Simulation summary

- scheelite-type SrMoO<sub>4</sub> [I4<sub>1</sub>/a, No. 88], under +4.5% shear between [001] and [110]: r2SCAN+rVV10 energy relative to the unstrained cell 3.429 meV/atom, shear stress 1.690 GPa
- Ta<sub>3</sub>Hf<sub>2</sub>ZrSb<sub>2</sub> [Pm, No. 6]: SevenNet-0 (machine-learned potential) (remark: without LO-TO splitting) highest zone-center phonon frequency 212 cm⁻¹
- YSc<sub>2</sub>N<sub>3</sub> [P-3m1, No. 164], -1.6% (0001) biaxial strain: MACE-MPA-0+D3(BJ) (machine-learned potential) energy relative to the unstrained cell 8.620 meV/atom, mean in-plane stress, positive in tension -7.176 GPa
- NaLiTe [Pnma, No. 62]: PBEsol hole mass (harmonic mean over directions) 0.458 m_e
- Hf5CN4 [R-3m]: SCAN density of states within about 0.2 eV of the Fermi level 0.287 states/eV per atom
- EuPd<sub>3</sub>P [P4/nmm, No. 129]: PBE+U lattice constant a 5.913 Å, lattice constant c 5.367 Å
- Sc<sub>3</sub>AlN<sub>4</sub> [Pmmm, No. 47]: PBEsol elastic Debye temperature 926.9 K
- Pt<sub>3</sub>Pd<sub>2</sub>Ni<sub>3</sub>Si<sub>4</sub> [Pm, No. 6]: PBEsol density of states within about 0.4 eV of the Fermi level 0.212 states/eV per atom
- ZrReS<sub>4</sub> [P-6m2, No. 187]: PBE+D3(BJ) formation energy -0.92 eV per atom
- SnTe [Pnma]: rVV10 shear modulus (Hill average) 11.24 GPa, Young's modulus (Hill average) 29.14 GPa, Poisson's ratio (Hill average) 0.296 [measured: SnTe (Fm-3m): shear modulus 20.8 GPa (isotropic average of measured elastic constants), Young's modulus 51.2 GPa (ultrasonic pulse echo), Poisson's ratio 0.3 (ultrasonic pulse echo)]
- Ta<sub>2</sub>AsP [Imm2, No. 44], under +3% shear between [010] and [100]: PBE density of states within about 0.2 eV of the Fermi level 0.139 states/eV per atom, energy relative to the unstrained cell 8.759 meV/atom, shear stress 5.584 GPa
- Pt<sub>3</sub>NbS<sub>4</sub>Se<sub>4</sub> [P3m1, No. 156]: PBEsol density of states within about 0.4 eV of the Fermi level 0.588 states/eV per atom
- L12 LaSn<sub>3</sub> [Pm-3m, No. 221]: r2SCAN (remark: doubtful) density of states within about 0.2 eV of the Fermi level 0.552 states/eV per atom, mean Fermi velocity 6.044 10⁵ m/s
- LuCeSn6 [P4/mmm]: PW91 net magnetic moment 0.10 μB per atom
- HfCo<sub>2</sub> [Fd-3m, No. 227]: r2SCAN (remark: doubtful) bulk modulus 184 GPa [measured: bulk modulus 167 GPa]
- hcp Os, biaxially strained by +2.25% in the (0001) plane, cell otherwise fixed: PBEsol lowest optical phonon at the zone centre (negative if imaginary) 161.0 cm⁻¹